Relaxed structures from a DFT study of interstitial Pt in YOF (R-3m)

They can include metastable forms and reference structures, such as a clean host or a free molecule. Learned potentials proposed many of the starting structures, and made any amorphous part.

A periodic cell (F22O22PtY22, charge +4), relaxed in r2SCAN with forces of up to 0.16 eV/Å left:
67
Lattice="7.5924 -6.5752 0 -7.5924 -2.1917 6.2998 -1.8981 -7.6711 -6.2998" pbc="T T T"
F 0.008 -8.703 -5.608
Y 1.772 -9.921 -4.81
Y 3.767 -13.162 -4.522
Y -1.903 -9.867 -4.536
O 0.035 -10.92 -3.976
O 3.785 -10.644 -3.997
O 2.153 -7.816 -3.996
O -1.896 -7.643 -3.987
Pt 3.788 -8.761 -3.142
O -0.014 -13.127 -2.304
O -1.896 -9.86 -2.289
O 2.16 -9.706 -2.281
O 5.425 -9.707 -2.281
O 3.788 -6.876 -2.284
O 0.047 -6.568 -2.315
O -3.812 -6.516 -2.308
O -5.72 -9.859 -2.231
Y -0.026 -10.96 -1.75
Y -3.808 -10.946 -1.793
Y -1.891 -7.673 -1.765
Y -5.751 -7.67 -1.748
Y 0.032 -4.387 -1.716
Y 3.786 -11.094 -1.468
Y 1.775 -7.597 -1.484
Y 5.8 -7.598 -1.473
F -1.825 -12.079 -0.75
F -3.802 -8.646 -0.76
F 1.831 -12.005 -0.665
F 0.02 -8.812 -0.714
F -7.668 -8.737 -0.681
F 1.956 -5.457 -0.697
F -1.851 -5.45 -0.695
F -0.021 -2.235 -0.674
F 3.798 -8.763 -0.418
F -3.818 -10.952 0.433
F -1.979 -14.259 0.716
F -0.042 -10.901 0.723
F -5.763 -7.693 0.713
F -1.852 -7.712 0.678
F 0.051 -4.396 0.696
F 3.848 -4.386 0.722
F 1.806 -7.64 0.766
F 5.762 -7.586 0.774
F -3.813 -4.493 0.774
Y -1.8 -12.113 1.497
Y -3.806 -8.622 1.483
Y -7.657 -8.748 1.725
Y 0.007 -8.752 1.764
Y 3.781 -8.768 1.807
Y -5.721 -5.467 1.778
Y -1.864 -5.468 1.761
Y 1.889 -5.473 1.772
O -1.896 -3.278 2.246
O -2.176 -10.006 2.297
O 1.872 -9.859 2.305
O -7.661 -6.566 2.325
O -3.803 -6.624 2.321
O -0.008 -6.585 2.315
O 3.794 -6.575 2.307
O -0.054 -8.793 3.989
O -5.721 -5.5 4.001
O -1.918 -5.467 4.007
Y -3.788 -6.551 4.536
Y -0.014 -6.569 4.537
Y -5.709 -3.273 4.55
F -3.888 -4.458 5.541
F -1.968 -7.655 5.592

A periodic cell (F22O22PtY22, charge +2), relaxed in r2SCAN with forces of up to 0.15 eV/Å left:
67
Lattice="7.5924 -6.5752 0 -7.5924 -2.1917 6.2998 -1.8981 -7.6711 -6.2998" pbc="T T T"
F -0.049 -8.752 -5.658
F 1.989 -11.989 -5.564
Y 1.787 -9.776 -4.744
Y 3.777 -13.139 -4.54
Y -1.897 -9.86 -4.538
O 0.046 -10.911 -3.978
O -1.923 -7.662 -3.979
O 3.852 -10.669 -3.948
Pt 3.807 -8.758 -3.138
O -0.003 -13.12 -2.298
O -1.888 -9.876 -2.284
O 2.114 -9.663 -2.35
O 3.758 -6.843 -2.335
O -3.8 -6.503 -2.322
O -0.055 -6.539 -2.254
O -5.685 -9.835 -2.248
O 5.873 -9.98 -2.149
Y -3.785 -10.95 -1.769
Y -5.71 -7.637 -1.754
Y 0.006 -10.948 -1.745
Y -1.914 -7.675 -1.74
Y 0.095 -4.387 -1.692
Y 1.737 -7.567 -1.636
Y 3.927 -11.02 -1.54
Y 5.825 -7.738 -1.542
F -3.789 -8.659 -0.752
F -1.82 -12.051 -0.677
F 1.888 -11.9 -0.731
F 0.019 -8.807 -0.723
F -7.635 -8.722 -0.683
F 2.027 -5.468 -0.673
F -1.906 -5.597 -0.566
F 0.071 -2.19 -0.627
F 3.919 -8.826 -0.449
F -3.898 -10.876 0.464
F -5.664 -7.533 0.579
F -2.01 -14.237 0.691
F 0 -10.901 0.739
F -1.868 -7.806 0.745
F 1.838 -7.654 0.691
F 0.061 -4.41 0.699
F 5.766 -7.605 0.761
F -3.782 -4.473 0.764
Y -3.905 -8.686 1.553
Y -1.717 -12.14 1.655
Y -7.671 -8.743 1.707
Y 0.016 -8.76 1.758
Y 3.807 -8.76 1.784
Y -5.657 -5.457 1.754
Y -1.863 -5.499 1.768
Y 1.914 -5.459 1.759
O -5.852 -9.729 2.159
O 1.909 -9.833 2.296
O -7.515 -6.593 2.268
O -3.772 -6.629 2.336
O 0.024 -6.588 2.313
O 3.799 -6.559 2.28
O -1.886 -3.301 2.263
O -2.098 -10.042 2.366
O -0.024 -8.799 3.989
O -5.65 -5.469 3.994
O -1.881 -5.48 4.036
Y -3.761 -6.569 4.554
Y 0.004 -6.579 4.556
Y -5.676 -3.272 4.551
F -1.955 -7.727 5.57
F -3.846 -4.433 5.556

A periodic cell (F22O22PtY22), relaxed in r2SCAN with forces of up to 0.11 eV/Å left:
67
Lattice="7.5924 -6.5752 0 -7.5924 -2.1917 6.2998 -1.8981 -7.6711 -6.2998" pbc="T T T"
F 0.023 -8.441 -5.639
Y -1.993 -9.813 -4.61
Y 1.996 -9.819 -4.615
Y 3.819 -13.168 -4.537
O -0.006 -10.954 -4.219
O 3.824 -10.942 -4.002
O -1.902 -7.673 -3.995
O 1.924 -7.668 -3.992
O -0.005 -13.077 -2.343
O -1.845 -9.874 -2.336
O 1.856 -9.924 -2.338
O 5.666 -9.881 -2.297
O -5.698 -9.829 -2.295
O -3.823 -6.586 -2.306
O -0.027 -6.583 -2.309
Y -3.755 -10.935 -1.763
Y 1.889 -7.731 -1.768
Y 5.672 -7.657 -1.767
Y -0.008 -10.96 -1.741
Y 3.78 -10.972 -1.746
Y -1.905 -7.684 -1.741
Y -5.708 -7.649 -1.75
Y -0.102 -4.433 -1.688
F -7.596 -8.631 -0.76
F -1.995 -5.546 -0.756
F -1.91 -12.052 -0.692
F -5.427 -11.902 -0.682
F -3.776 -8.775 -0.709
F -0.011 -8.754 -0.695
F 3.762 -8.786 -0.722
F 1.889 -5.812 -0.662
F -0.257 -2.031 -0.673
F 1.896 -12.061 -0.642
Pt 1.894 -3.294 0.009
F -0.002 -10.955 0.637
F -1.866 -14.23 0.719
F -3.707 -10.902 0.749
F -5.69 -7.689 0.688
F -1.924 -7.668 0.709
F 5.588 -7.635 0.746
F -0.295 -4.522 0.672
F 4.068 -4.53 0.664
F -3.789 -4.39 0.687
F 1.894 -7.815 0.759
Y -1.884 -12.047 1.742
Y -3.795 -8.758 1.737
Y 0.009 -8.794 1.746
Y 1.887 -5.59 1.695
Y -5.693 -5.484 1.727
Y 3.776 -8.785 1.754
Y -7.586 -8.712 1.764
Y -1.949 -5.508 1.763
O -1.877 -9.858 2.301
O 1.899 -9.947 2.341
O -3.86 -6.568 2.334
O -0.005 -6.607 2.288
O 3.761 -6.593 2.31
O -7.552 -6.516 2.336
O -1.924 -3.277 2.313
O -3.792 -8.772 3.989
O 0.032 -8.749 3.978
O -1.883 -5.497 3.99
O -5.695 -5.492 4.235
Y 0.015 -6.562 4.543
Y -3.712 -6.634 4.609
Y -5.687 -3.183 4.604
F -1.791 -7.719 5.552

A periodic cell (F22O22PtY22, charge +1, atomic moments summing to 1 μB), relaxed in r2SCAN with forces of up to 0.14 eV/Å left:
67
Lattice="7.5924 -6.5752 0 -7.5924 -2.1917 6.2998 -1.8981 -7.6711 -6.2998" pbc="T T T"
F 0.013 -8.537 -5.645
Y 3.802 -13.152 -4.55
Y -2.018 -9.795 -4.552
Y 2.01 -9.794 -4.555
O -0.008 -10.95 -4.224
O 3.814 -10.942 -4.002
O -1.914 -7.663 -3.994
O 1.919 -7.659 -3.985
O 0 -13.084 -2.324
O -1.857 -9.879 -2.318
O 1.853 -9.91 -2.318
O 5.674 -9.882 -2.3
O -5.695 -9.839 -2.299
O -3.817 -6.576 -2.304
O -0.024 -6.591 -2.318
Y 5.685 -7.673 -1.754
Y -0.011 -10.957 -1.707
Y 3.781 -10.97 -1.734
Y -3.775 -10.947 -1.742
Y -5.691 -7.653 -1.737
Y -1.911 -7.68 -1.731
Y 1.89 -7.71 -1.745
Y -0.116 -4.456 -1.749
F -1.917 -12.056 -0.686
F -5.51 -11.96 -0.661
F -3.781 -8.775 -0.707
F 3.771 -8.78 -0.716
F -7.595 -8.665 -0.746
F -0.012 -8.748 -0.688
F 1.887 -5.717 -0.653
F -1.964 -5.531 -0.734
F -0.162 -2.09 -0.653
F 1.901 -12.06 -0.642
Pt 1.895 -3.292 0.002
F -0.006 -10.957 0.637
F 3.961 -4.478 0.649
F -1.877 -14.237 0.711
F -3.735 -10.913 0.73
F 1.895 -7.781 0.746
F -5.687 -7.694 0.684
F -1.918 -7.668 0.706
F 5.615 -7.647 0.726
F -0.197 -4.474 0.655
F -3.782 -4.385 0.681
Y -1.887 -12.047 1.73
Y -3.787 -8.762 1.727
Y -0.008 -8.79 1.734
Y 3.783 -8.787 1.736
Y -7.588 -8.733 1.741
Y 1.891 -5.614 1.746
Y -5.688 -5.486 1.699
Y -1.926 -5.495 1.74
O -1.882 -9.868 2.299
O 1.893 -9.938 2.323
O -3.844 -6.563 2.314
O -0.005 -6.601 2.294
O 3.777 -6.594 2.309
O -7.551 -6.532 2.314
O -1.921 -3.283 2.314
O -3.783 -8.78 3.99
O 0.016 -8.75 3.985
O -1.881 -5.49 3.985
O -5.692 -5.495 4.228
Y -3.683 -6.649 4.549
Y 0.008 -6.56 4.561
Y -5.691 -3.16 4.552
F -1.823 -7.704 5.573

A periodic cell (F22O22PtY22, charge +3, atomic moments summing to 1 μB), relaxed in r2SCAN with forces of up to 0.10 eV/Å left:
67
Lattice="7.5924 -6.5752 0 -7.5924 -2.1917 6.2998 -1.8981 -7.6711 -6.2998" pbc="T T T"
F -0.035 -8.741 -5.64
Y 1.769 -9.863 -4.776
Y 3.774 -13.155 -4.533
Y -1.906 -9.862 -4.537
O 1.901 -7.666 -4.071
O 0.031 -10.919 -3.975
O 3.806 -10.668 -3.971
O -1.902 -7.651 -3.982
Pt 3.785 -8.761 -3.143
O -0.018 -13.126 -2.3
O -1.903 -9.869 -2.284
O 2.124 -9.691 -2.31
O 3.764 -6.854 -2.315
O -3.813 -6.513 -2.313
O -0.016 -6.543 -2.274
O -5.713 -9.852 -2.243
O 5.67 -9.856 -2.215
Y -3.808 -10.95 -1.778
Y -5.741 -7.66 -1.751
Y -1.91 -7.674 -1.754
Y -0.022 -10.956 -1.748
Y 0.008 -4.365 -1.716
Y 1.746 -7.577 -1.552
Y 3.836 -11.062 -1.505
Y 5.802 -7.658 -1.509
F -3.805 -8.659 -0.751
F -1.833 -12.07 -0.715
F 1.85 -11.958 -0.699
F 0.009 -8.808 -0.714
F -7.655 -8.739 -0.684
F 1.974 -5.455 -0.687
F -1.886 -5.524 -0.626
F 0.013 -2.205 -0.645
F 3.843 -8.786 -0.445
F -3.864 -10.928 0.46
F -5.728 -7.614 0.641
F -1.995 -14.258 0.702
F -0.031 -10.906 0.728
F -1.872 -7.756 0.714
F 1.812 -7.644 0.729
F 0.042 -4.399 0.699
F 3.855 -4.355 0.732
F 5.755 -7.595 0.765
F -3.809 -4.48 0.765
Y -3.857 -8.652 1.52
Y -1.768 -12.136 1.566
Y -7.622 -8.773 1.73
Y 0.001 -8.758 1.762
Y 3.787 -8.764 1.792
Y -5.704 -5.464 1.768
Y -1.873 -5.479 1.766
Y 1.892 -5.467 1.764
O -2.146 -10.023 2.325
O 1.882 -9.845 2.298
O -7.598 -6.594 2.288
O -3.801 -6.626 2.327
O -0.004 -6.587 2.314
O 3.789 -6.568 2.293
O -1.901 -3.286 2.257
O -0.052 -8.794 3.989
O -5.712 -5.487 3.997
O -1.913 -5.474 4.021
Y -3.795 -6.559 4.547
Y -0.015 -6.575 4.55
Y -5.708 -3.276 4.552
F -3.879 -4.446 5.549
F -1.977 -7.687 5.582

A periodic cell (F22O22PtY22, charge +1, atomic moments summing to 1 μB), relaxed in r2SCAN:
67
Lattice="7.5924 -6.5752 0 -7.5924 -2.1917 6.2998 -1.8981 -7.6711 -6.2998" pbc="T T T"
F -0.009 -8.962 -5.812
Y 1.875 -9.995 -4.714
Y 3.785 -13.203 -4.551
O -0.036 -11.199 -4.101
O 3.729 -10.983 -3.99
O -1.768 -7.771 -3.967
O 1.798 -7.682 -4.019
Pt -0.043 -8.801 -3.134
O -0.03 -13.293 -2.264
O -5.705 -9.907 -2.291
O -1.864 -9.917 -2.264
O 5.608 -9.868 -2.31
O 1.688 -9.823 -2.313
O -3.801 -6.588 -2.31
O -0.03 -6.375 -2.23
Y -0.057 -11.188 -1.69
Y -3.804 -10.992 -1.747
Y 3.732 -10.951 -1.747
Y -5.69 -7.735 -1.739
Y 5.637 -7.681 -1.739
Y -0.05 -4.3 -1.743
Y -1.949 -7.577 -1.583
Y 1.874 -7.549 -1.613
F -5.642 -12.118 -0.728
F -1.949 -12.135 -0.666
F 1.881 -12.076 -0.723
F -3.813 -8.793 -0.695
F 3.737 -8.789 -0.717
F -2.029 -5.452 -0.671
F -0.112 -2.212 -0.698
F -7.616 -8.808 -0.64
F 1.917 -5.447 -0.631
F -0.057 -8.535 -0.471
F -0.046 -10.936 0.621
F -0.096 -4.465 0.628
F -1.957 -14.294 0.733
F -3.85 -10.973 0.686
F -5.71 -7.659 0.678
F -2.04 -7.654 0.734
F 1.958 -7.699 0.704
F 5.685 -7.696 0.713
F 3.865 -4.459 0.666
F -3.849 -4.38 0.689
Y -0.05 -2.359 1.611
Y -1.973 -12.04 1.737
Y 3.784 -8.805 1.739
Y -7.606 -8.604 1.691
Y 1.877 -5.612 1.735
Y -5.706 -5.451 1.734
Y -1.944 -5.522 1.746
Y -3.859 -8.782 1.75
Y -0.044 -8.808 1.757
O -7.634 -6.478 2.247
O -1.957 -9.87 2.292
O 1.865 -9.863 2.273
O -3.856 -6.583 2.306
O -0.048 -6.632 2.29
O 3.814 -6.618 2.312
O -1.916 -3.33 2.297
O -3.846 -8.77 4.004
O -0.037 -8.818 4.028
O -5.721 -5.47 4.009
O -1.912 -5.515 3.997
Y -5.72 -3.295 4.545
Y -0.059 -6.655 4.564
Y -3.823 -6.58 4.554
F -1.915 -7.724 5.605

A periodic cell (F22O22PtY22, charge +1, atomic moments summing to 1 μB), relaxed in r2SCAN:
67
Lattice="7.5924 -6.5752 0 -7.5924 -2.1917 6.2998 -1.8981 -7.6711 -6.2998" pbc="T T T"
F -0.06 -8.76 -5.647
Y 1.782 -9.819 -4.703
Y 3.767 -13.116 -4.537
Y -1.922 -9.856 -4.546
O -0.004 -10.934 -4.004
O 3.818 -10.834 -3.979
O -1.936 -7.66 -3.984
Pt 3.785 -8.761 -3.143
O -0.013 -13.127 -2.3
O -1.906 -9.872 -2.288
O -5.702 -9.849 -2.251
O 1.951 -9.77 -2.31
O 3.753 -6.687 -2.307
O -0.058 -6.553 -2.26
O -3.817 -6.539 -2.299
O 5.834 -9.957 -2.164
Y -3.802 -10.958 -1.762
Y 0.008 -10.94 -1.752
Y -5.724 -7.65 -1.743
Y -1.927 -7.676 -1.736
Y 0.057 -4.393 -1.699
Y 3.865 -11.024 -1.582
Y 5.789 -7.703 -1.582
Y 1.755 -7.599 -1.65
F -1.846 -12.059 -0.682
F 1.88 -11.979 -0.711
F -0.03 -8.782 -0.69
F -7.626 -8.733 -0.684
F -3.805 -8.69 -0.727
F 1.95 -5.472 -0.664
F -1.924 -5.561 -0.6
F 0.038 -2.187 -0.638
F 3.841 -8.794 -0.467
F -3.863 -10.919 0.481
F -5.69 -7.578 0.615
F -1.971 -14.242 0.679
F 0.009 -10.932 0.705
F -1.901 -7.734 0.725
F 1.824 -7.654 0.697
F 5.735 -7.615 0.735
F -3.809 -4.447 0.741
F 0.013 -4.405 0.698
F 3.817 -4.356 0.715
Y -3.886 -8.69 1.597
Y -1.776 -12.114 1.664
Y -7.671 -8.745 1.714
Y -0.03 -8.773 1.766
Y 3.781 -8.756 1.777
Y -5.686 -5.462 1.751
Y -1.89 -5.488 1.757
Y 1.886 -5.474 1.752
O -5.856 -9.756 2.179
O -1.972 -9.944 2.325
O 1.885 -9.841 2.303
O -7.556 -6.585 2.274
O -3.796 -6.598 2.312
O -0.008 -6.586 2.314
O 3.782 -6.564 2.289
O -1.912 -3.29 2.265
O -0.017 -8.779 4.019
O -5.678 -5.478 3.999
O -1.905 -5.479 4.025
Y -3.788 -6.597 4.551
Y -0.009 -6.569 4.562
Y -5.692 -3.283 4.561
F -1.94 -7.687 5.599
F -3.858 -4.428 5.579

A periodic cell (F44O44PtY44, charge +4), relaxed in r2SCAN:
133
Lattice="-1.8981 -1.0959 12.5995 -11.3886 2.1917 -6.2998 3.7962 -10.9587 -6.2998" pbc="T T T"
O -7.586 -8.759 -10.295
O -5.691 -7.669 -8.607
O -7.612 -4.384 -8.603
Y -3.819 -8.732 -8.058
Y -5.711 -5.496 -8.073
Y -7.579 -8.757 -8.035
F -1.835 -9.851 -7.016
F -3.802 -6.585 -6.996
F -9.476 -3.253 -6.966
F -7.554 -6.56 -6.949
F -7.597 -8.768 -5.594
F -3.759 -8.755 -5.619
F -0.005 -8.753 -5.604
F -9.465 -5.455 -5.585
F -5.621 -5.478 -5.572
F -1.974 -5.488 -5.586
F -7.564 -2.121 -5.583
F -9.513 1.071 -5.629
Y -5.829 -3.359 -4.799
Y -5.68 -9.873 -4.586
Y -3.793 -6.66 -4.579
Y -7.591 -6.588 -4.56
Y -7.68 0.054 -4.593
Y -1.884 -9.85 -4.528
Y 1.903 -9.839 -4.524
Y 0.01 -6.604 -4.543
Y -9.526 -3.273 -4.546
O -5.684 -7.68 -4.017
O -1.901 -7.66 -3.986
O 1.883 -7.665 -3.991
O -7.569 -4.358 -3.969
O -3.799 -4.083 -3.993
O -5.428 -1.248 -3.996
O -9.492 -1.084 -3.997
Pt -3.797 -2.192 -3.146
O -5.712 -9.858 -2.305
O -1.888 -9.841 -2.292
O 1.917 -9.846 -2.273
O -7.608 -6.571 -2.291
O -3.804 -6.553 -2.308
O 0.018 -6.575 -2.264
O -9.509 -3.285 -2.275
O -5.432 -3.132 -2.295
O -2.157 -3.142 -2.294
O -3.798 -0.301 -2.301
O -11.379 0.003 -2.285
O -7.568 -0.006 -2.331
Y -9.501 -7.652 -1.739
Y -5.723 -7.702 -1.741
Y -1.874 -7.693 -1.716
Y 1.918 -7.674 -1.71
Y -7.677 -4.418 -1.709
Y 0.069 -4.425 -1.713
Y -9.521 -1.093 -1.728
Y -3.802 -4.539 -1.493
Y -5.831 -1.009 -1.504
Y -1.77 -1.019 -1.497
F -7.629 -8.787 -0.715
F -3.802 -8.777 -0.688
F -9.494 -5.474 -0.706
F -5.745 -5.415 -0.721
F -1.865 -5.429 -0.706
F -7.561 -2.245 -0.72
F -0.031 -2.248 -0.711
F -9.461 1.097 -0.693
F 0.005 -8.788 -0.646
F -3.792 -2.191 -0.444
F -5.712 -7.642 0.646
F 0.039 -11.019 0.722
F -9.539 -7.679 0.651
F -1.902 -7.662 0.693
F -3.797 -4.465 0.745
F -7.626 -4.386 0.682
F 0.003 -4.388 0.699
F -9.468 -1.111 0.664
F -1.834 -1.051 0.742
F -5.76 -1.042 0.74
Y -7.626 -8.757 1.711
Y -3.829 -8.739 1.717
Y 0.018 -8.732 1.743
Y -9.515 -5.482 1.735
Y -5.733 -5.487 1.749
Y -11.371 -2.188 1.725
Y -1.891 -5.487 1.772
Y -7.614 -2.199 1.755
Y -3.796 -2.186 1.798
Y -0.003 -2.19 1.769
O -5.723 -9.853 2.263
O -1.901 -9.884 2.311
O 1.905 -9.86 2.291
O -7.624 -6.585 2.275
O -3.817 -6.593 2.292
O 0.008 -6.575 2.304
O -9.514 -3.284 2.286
O -5.702 -3.284 2.251
O -1.899 -3.284 2.3
O -11.381 0.004 2.274
O -7.602 0.015 2.297
O -3.786 0.006 2.306
O -3.802 -8.775 3.987
O -0.02 -8.752 4.017
O -5.716 -5.481 3.996
O -1.898 -5.49 4.003
O -11.403 -2.198 3.994
O -7.604 -2.189 4.001
O -3.802 -2.189 4.051
Y -3.82 -6.585 4.527
Y -9.502 -3.283 4.531
Y -5.708 -3.288 4.503
Y -1.89 -3.275 4.546
Y -11.366 -0.008 4.544
Y -7.609 0.014 4.528
Y -1.911 -9.774 4.581
Y -0.025 -6.559 4.586
Y -3.769 0.013 4.553
F -0.08 -10.955 5.574
F -1.945 -7.679 5.62
F -7.67 -4.422 5.56
F -3.741 -4.435 5.557
F -0.033 -4.363 5.634
F -9.51 -1.085 5.597
F -1.876 -1.086 5.618
F -5.708 -1.008 5.559
F -5.703 -3.289 6.745
F -0.038 -6.571 6.992
F -1.941 -3.227 7.016
F -7.64 -0.057 7.014
Y -3.672 -4.465 7.795
Y -5.697 -0.94 7.798
Y -1.824 -1.055 8.008
O -1.934 -5.468 8.622
O -4.063 -2.347 8.6
O -1.931 -1.115 10.267

A periodic cell (F44O44PtY44, charge +2), relaxed in r2SCAN:
133
Lattice="-1.8981 -1.0959 12.5995 -11.3886 2.1917 -6.2998 3.7962 -10.9587 -6.2998" pbc="T T T"
O -7.582 -8.759 -10.277
O -5.713 -7.64 -8.591
O -7.604 -4.391 -8.622
Y -5.706 -5.466 -8.057
Y -7.594 -8.758 -8.018
Y -3.837 -8.698 -8.037
F -1.874 -9.845 -7.03
F -3.809 -6.541 -6.981
F -9.462 -3.342 -6.975
F -7.56 -6.548 -6.947
F -7.685 -2.184 -5.669
F 0.011 -8.8 -5.618
F -7.632 -8.746 -5.574
F -3.777 -8.727 -5.623
F -9.485 -5.491 -5.573
F -1.924 -5.496 -5.568
F -5.634 -5.401 -5.562
F -9.52 1.152 -5.625
Y -5.839 -3.194 -4.744
Y -1.886 -9.86 -4.561
Y -5.689 -9.846 -4.587
Y -7.591 -6.559 -4.561
Y -3.79 -6.589 -4.569
Y 0.039 -6.643 -4.562
Y -7.713 0.079 -4.596
Y 1.908 -9.874 -4.542
Y -9.527 -3.289 -4.547
O -5.901 -0.959 -4.116
O -1.9 -7.675 -4.014
O 1.915 -7.7 -4.009
O -5.681 -7.645 -4.03
O -7.573 -4.333 -3.98
O -3.745 -4.105 -3.959
O -9.53 -1.1 -3.993
Pt -3.797 -2.191 -3.15
O -5.488 -3.098 -2.353
O -1.889 -9.852 -2.314
O 1.904 -9.868 -2.275
O -5.694 -9.83 -2.315
O -7.595 -6.562 -2.305
O 0.023 -6.636 -2.286
O -3.769 -6.522 -2.334
O -9.506 -3.297 -2.275
O -3.849 -0.277 -2.34
O -11.412 0.007 -2.263
O -7.71 0.079 -2.264
O -1.693 -3.423 -2.184
Y -5.689 -7.654 -1.751
Y -9.493 -7.686 -1.738
Y -1.879 -7.698 -1.736
Y 1.921 -7.692 -1.723
Y 0.119 -4.461 -1.704
Y -7.619 -4.398 -1.735
Y -9.551 -1.091 -1.723
Y -5.904 -0.968 -1.682
Y -3.652 -4.464 -1.553
Y -1.754 -1.187 -1.555
F -5.675 -5.392 -0.757
F -7.6 -8.754 -0.726
F -3.799 -8.699 -0.732
F -9.452 -5.5 -0.726
F -7.584 -2.223 -0.743
F -9.531 1.141 -0.652
F 0.003 -8.82 -0.64
F -1.864 -5.588 -0.617
F 0.09 -2.198 -0.63
F -3.644 -2.285 -0.469
F -9.524 -7.697 0.648
F -5.699 -7.618 0.641
F -5.71 -1.072 0.642
F -1.899 -7.738 0.732
F -3.776 -4.477 0.74
F -7.585 -4.388 0.655
F 0.002 -4.413 0.699
F -9.464 -1.097 0.661
F -1.821 -1.077 0.745
F -0.021 -11.046 0.757
Y -7.617 -8.744 1.723
Y -3.818 -8.739 1.736
Y -9.491 -5.487 1.718
Y -5.703 -5.478 1.735
Y -11.33 -2.195 1.723
Y -7.582 -2.188 1.724
Y -0.008 -8.782 1.751
Y -1.888 -5.507 1.778
Y -3.789 -2.198 1.773
Y -0.01 -2.191 1.772
O -1.928 -9.915 2.334
O 1.899 -9.875 2.304
O -5.72 -9.801 2.287
O -7.6 -6.569 2.275
O -3.807 -6.585 2.314
O -0.003 -6.607 2.315
O -9.469 -3.293 2.263
O -5.691 -3.276 2.254
O -1.896 -3.305 2.315
O -11.375 0.01 2.274
O -7.593 0.017 2.262
O -3.79 -0.015 2.302
O -3.796 -8.762 4.015
O -0.016 -8.792 4.029
O -5.702 -5.463 3.997
O -1.9 -5.495 4.038
O -11.351 -2.186 3.994
O -7.596 -2.173 3.984
O -3.801 -2.202 4.046
Y -9.483 -3.287 4.528
Y -5.704 -3.28 4.527
Y -11.355 0.003 4.547
Y -7.605 0.029 4.522
Y -1.906 -9.848 4.569
Y -3.81 -6.577 4.561
Y -0.007 -6.591 4.587
Y -1.91 -3.29 4.576
Y -3.789 0 4.564
F -0.062 -11.035 5.563
F -1.92 -7.71 5.623
F -7.672 -4.4 5.555
F -0.027 -4.381 5.639
F -9.495 -1.065 5.6
F -1.907 -1.09 5.644
F -5.717 -1 5.56
F -3.783 -4.407 5.658
F -5.848 -3.193 6.769
F -7.629 0.11 6.918
F 0.038 -6.62 6.951
F -1.909 -3.254 7.042
Y -5.84 -1.014 7.853
Y -3.587 -4.51 7.982
Y -1.874 -1.08 8.035
O -1.782 -5.557 8.564
O -4.004 -2.381 8.653
O -1.919 -1.144 10.279
